When rhombohedral GaAlSc2O6 in No. 146 is calculated with PBE, the theoretical density is 4.446 g/cm^3, the avg. NN distance rNN is 1.955 angstrom, the cell length a is 5.171 angstrom, the lattice parameter c is 13.68 angstrom and the mean interatomic distance between scandium and its 6 nearest neighbouring atoms is 2.136 angstrom.

We ran PBEsol on HfTiTa2Nb2C6 in P3m1 (1 + 1 superlattice) and found that its E_form is -0.78 eV/atom.

When trigonal MoWSe2Te2 in No. 156 is calculated with GW (G₀W₀@PBEsol), the computed bandgap is 1.04 eV.

We ran LDA on tetragonal ZnPdTi2 in No. 123 and found that its DOS near EF (about ±0.4 eV) is 1.108 states/eV per atom.

We ran PBE on rock-salt BaTe in Fm-3m and found that its me* is 0.37 mₑ.

When BiMgLi (antifluorite type, F-43m) is measured, the band gap is 0.4 eV. When tetragonal BiMgLi in No. 129 is calculated with PBE, the computed bandgap is 0.00 eV.

We ran PBEsol on hexagonal InTaS2 in No. 187 and found that its cell volume per atom is 20.3 Å^3/atom.

We ran PET-OMat-S (machine-learned potential) on cubic CoMnAs in No. 216 and found that its Poisson's ratio (Voigt–Reuss–Hill average) is 0.331, its isotropic aggregate VP is 5.266 km/s, its transverse elastic wave velocity in the polycrystal is 2.647 km/s and its Debye temperature from elastic wave velocities is 366.8 K.

We ran PBE on orthorhombic Al2In2AsPSb2 in No. 25 (2 + 2 superlattice) and found that its E_form is -0.21 eV/atom.

Experiment gives SnSe2 (P-3m1) a band gap of 1.0 eV (1T layered hexagonal (trigonal), optical absorption). When 1T-SnSe2 is calculated with HSE06+D3(BJ), the computed bandgap is 0.94 eV.

We ran PBE+D3(BJ) on tetragonal InAlB2Sb4 in No. 115 (2 + 2 superlattice) and found that its computed bandgap is 0.00 eV.

We ran PBEsol on orthorhombic PtPdSi2 in No. 31 (2 + 2 superlattice) and found that its E_form is -0.69 eV/atom.